When an In atom (bonded to 6 O; 3.51 Å from the defect) at an O vacancy holding two H (charge 0; as two H on metals; the missing O was bonded to 4 In; nearest metals In at 2.0 Å, In at 2.1 Å, In at 2.9 Å, In at 3.2 Å and In at 3.6 Å) in In₂O₃ in the amorphous phase is calculated with r2SCAN (remark: such values missed their lab check, which had only other elements; a learned potential made the glass; the structure isn't a minimum in HSE06), the C_Q (e²qQ/h) of ¹¹⁵In is -192 MHz and the electric-field-gradient (EFG) asymmetry η is 0.89.

We ran B2GP-PLYP-D3(BJ)//ωB97X-D3(BJ) on the gas-phase dissociative electron attachment e⁻ + IrCp(NH3) → Ir(NH3)⁻ (as loosely held pieces) + Cp (remark: not checked against measurements) and found that its Eth (thermochemical, 0 K) is 2.91 eV.

We ran r2SCAN on P21/c-phase HfO₂ with an uncompensated oxygen-vacancy concentration of 3.12% of oxygen sites (supercell of Hf₃₂O₆₂, σij = 0 for all components) (remark: not checked against measurements) and found that its mean strain-clamped static permittivity, electronic plus ionic is 17.9, its orientationally averaged ε∞ is 4.97, its lowest principal low-frequency permittivity at constant strain, electronic plus ionic is 14.7, its intermediate principal static dielectric constant (strain-clamped) is 18.5 and its largest principal static dielectric constant at fixed strain is 20.3.

When the process CF₂BrCF₂Br(g) + e⁻ → CF₂BrCF₂(g) + Br⁺(g) + 2e⁻ (parent molecule: 1,2-dibromotetrafluoroethane) is calculated with ωB97M-V//ωB97X-D3(BJ), the Eth (thermochemical, 0 K) is 14.53 eV.

We ran r2SCAN on oxygen interstitial defect in amorphous In-Ga-Zn oxide of metal composition In:Ga:Zn = 1:2:1 (site with a peroxide configuration at q = 0, O–Ga = 1.87 Å and O–Zn = 2.22 Å on one O, O–Zn = 1.96 Å and O–In = 2.15 Å on the other) (remark: a learned potential made the glass; not checked against measurements, and a related check on crystals missed; one site in one model) and found that its (2-/0) thermodynamic transition level above the valence band edge is 0.85 eV.

When C in the Σ5 (001) twist grain boundary of BCC Mo (0.99 nm² per solute atom) is calculated with PBEsol (remark: only its sign in r2SCAN was checked against measurements), the effect of solute on work of separation, per solute atom, Rice-Wang (positive = cohesion-enhancing, negative = embrittling), without solute rearrangement to other surface sites is 0.09 eV.

When heavily germanium-doped GaAs (F-43m, 1.4×10²¹ dopant atoms/cm³ on 6.25% of the arsenic sites) (periodic neutral impurities, r2SCAN lattice of the undoped host, spin-orbit coupling neglected) is calculated with HSE06 on r²SCAN geometries (remark: this method missed its lab check), the calculated band-gap change ΔEg for jellium hole doping of the pure host to the same carrier concentration is -0.024 eV, the absorption-edge upshift ΔE (undoped host + jellium, same hole concentration p) is 0.633 eV, the conductivity effective mass of the undoped host with an equal hole concentration in jellium is 0.429 m0 and the unscreened ħω_p (undoped host, same hole concentration in jellium) is 2.10 eV.

When a free-standing (100) film of 6 cation layers cut from polar orthorhombic (Pca21) Hf0.5Zr0.5O2 (polar axis c, Hf and Zr in alternate planes, with 2 × (O replaced by NH) on each face per 26 Å² cell) is calculated with r²SCAN+rVV10 (remark: not checked against measurements), the average bond length of 3-fold coordinated O at the negative polar surface is 2.08 Å and the mean QTAIM charge of O coordinated by 3 cations at the negative-polarization surface is -1.32 e.

When orthorhombic CaTiO₃ is calculated with PBEsol (remark: this method missed its lab check; its symmetry isn't settled), the calculated bandgap energy is 2.4 eV. As measured, it has a band gap of 3.5 eV (orthorhombic perovskite).

When hexagonal SnNb₃S₆ (space group P6₃22, #182) (DFT-r2SCAN optimised crystal structure) is calculated with r²SCAN + SOC, the (ρ₀λ)_a, constant mean free path is 25.8 ×10⁻¹⁶ Ω m², the resistivity–mean free path product for transport along c, constant-λ approximation is 351 ×10⁻¹⁶ Ω m² and the ρ×λ figure of merit (constant mean free path, from the isotropic average of the conductivity tensor) is 37.3 ×10⁻¹⁶ Ω m².

When an ordered alloy with Ga on 1 of 4 In sites in InP (space group F-43m) (neutral In3GaP4 cell of symmetry P-43m, in tension along [111], other stresses relaxed) is calculated with r2SCAN, the transverse strain perpendicular to the loading direction and to [11̄0] at 1% tensile strain is -0.2 %, the transverse strain perpendicular to the loading direction and to [11̄0] at 2.5% tensile strain is -0.5 %, the transverse strain perpendicular to the loading direction and to [11̄0] at 5% tensile strain is -0.9 %, the transverse strain perpendicular to the loading direction and to [11̄0] at 7.5% tensile strain is -1.3 %, the transverse strain perpendicular to the loading direction and to [11̄0] at 10% tensile strain is -1.6 % and the transverse strain perpendicular to the loading direction and to [11̄0] at 12.5% tensile strain is -1.8 %.

When the reaction HF(g) → HF(surface, split or whole) on Ge(100) slab with HF uptake of 4.7 molecules per square nanometre, built from the bare p(2×2) surface with buckled dimers (1.28 nm² surface cell) is calculated with HSE06//r²SCAN+rVV10 (remark: r2SCAN+rVV10 missed its lab check on metals; a rebuilt layer, which a real surface needn't reach), the coverage-averaged reaction energy, 0 → this coverage is -1.12 eV and the avg. reaction energy, initial coverage 3.1 nm⁻², final coverage as stated is -0.42 eV.

When a two-atom system of uncharged Br and Ta in free space (head-on approach along the lowest potential curve found, at the stated c.m. energy) is calculated with scalar-relativistic CCSD(T) (remark: not checked against measurements), the closest-approach distance at 300 eV is 0.916 Å and the closest-approach distance at 1000 eV is 0.677 Å.

When a two-atom system of uncharged Mn and Au in free space (lowest-energy electronic solution found, interaction potential in units of the bare nucleus–nucleus Coulomb energy) is calculated with scalar-relativistic r²SCAN (remark: not checked against measurements), the screening function of the repulsive pair potential at 0.7 Å is 0.0183, the screening function of the repulsive pair potential at 0.8 Å is 0.0120, the screening function of the repulsive pair potential at 0.9 Å is 0.00808, the screening function of the repulsive pair potential at 1 Å is 0.00552, the screening function of the repulsive pair potential at 1.1 Å is 0.00382 and the screening function of the repulsive pair potential at 1.2 Å is 0.00268.

We ran PBE0-D3(BJ)//ωB97X-D3(BJ) on the dissociative (e,2e) reaction of gas-phase SbS leading to S⁺ and atomic Sb (remark: not checked against measurements) and found that its Eth (thermochemical, 0 K) is 14.05 eV.

When an O atom (bonded to 3 Ga; 3.80 Å from the defect) at an O vacancy (charge +2; the missing O was bonded to 3 Ga; nearest metals Ga at 2.4 Å, Ga at 2.4 Å, Ga at 3.0 Å, Ga at 3.2 Å and Ga at 3.5 Å) in amorphous Ga2O3 is calculated with HSE06 on r²SCAN geometries (remark: such values missed their lab check; a learned potential made the glass; includes a lasting rearrangement of the glass), the ¹⁷O quadrupole coupling constant (C_Q) is 5.73 MHz.

When an O atom (bonded to 1 In, 1 Ga and 2 Zn; 3.02 Å from the defect) at interstitial H (charge -1; as a hydroxyl; nearest metals Zn at 2.1 Å, In at 2.4 Å, Zn at 2.5 Å, Zn at 2.6 Å and Zn at 2.9 Å) in amorphous multicomponent oxide with In, Ga and Zn cations in a mole ratio of 5:1:6 is calculated with HSE06 on r²SCAN geometries (remark: such values missed their lab check; a learned potential made the glass; the structure isn't a minimum in HSE06; it may ionize in a larger cell; metals trap two of the electrons, and in HSE06 such forms are almost never as stable as charge +1; includes a lasting rearrangement of the glass), the ¹⁷O quadrupole coupling constant (C_Q) is -3.33 MHz.

We ran HSE06+D3(BJ) on a Se vacancy near the interface of amorphous HfO2 on monolayer WSe2 (1.6 Å into the monolayer WSe2 from interface 1, at a site bonded to 3 W, Fermi level at the VBM of monolayer WSe2, against trigonal Se) (remark: one site in one model; not checked against measurements) and found that its defect formation energy E_f for q = 0 is 3.78 eV, its defect formation energy E_f for q = -1 is 4.91 eV and its defect formation energy E_f for q = -2 is 6.57 eV.

We ran ωB97X-D3(BJ) on gaseous B(vinyl) (name: vinylboron) and found that its distance from the boron centre to a ligand carbon atom is 1.536 Å.

When an adsorbed Cu monomer on TiN(111) precovered with one monolayer of O in the positions of the next N atoms (not reacted with the substrate) is calculated with r²SCAN+rVV10 (remark: this method missed its lab check; an idealized termination), the adsorption energy relative to the isolated gas-phase atom (positive = exothermic) is 2.00 eV.

We ran HSE06 on interstitial P in wurtzite InN (space group P63mc) (remark: a lower state may be missing; the guest may have taken a host atom's site; this method missed its lab check) and found that its q_max (stable charge states) is 5 e.

We ran ωB97X-D3(BJ) on gaseous Al(OMe)⁺ (doublet, cation of: methoxoaluminium) and found that its distance between the aluminum and oxygen atoms is 1.597 Å.

When hydrogen interstitial defect in amorphous In-Ga-Zn oxide of metal composition In:Ga:Zn = 3:1:2 (structure 7, 168 atoms per cell) is calculated with HSE06 (remark: a learned potential made the glass; not checked against measurements; the RPA puts such levels lower in energy), the +1/-1 charge-state transition level measured downward from the CBM (each charge at its preferred site, non-hydride configurations excluded at -1) is -0.90 eV and the E_CBM − ε(+1/-1), each charge state in its own ground-state site is -0.65 eV.

We ran PBE0-D3(BJ)//ωB97X-D3(BJ) on the gas-phase dissociative ionization e⁻ + Mo(CO)3(PMe3) → Mo(CO)3 + PMe3⁺ + 2 e⁻ (remark: not checked against measurements) and found that its Eth (thermochemical, 0 K) is 9.43 eV.